crystal  space group  method  theoretical energy gap [eV]  observed
orthorhombic GaCuSeS  I212121  hybrid DFT (HSE06)  1.74  GaCuSeS (I-42d): band gap = 2.08 eV (experimental value quoted from Samanta)
normal spinel magnesium orthostannate  -  hybrid DFT (HSE06)  3.77  -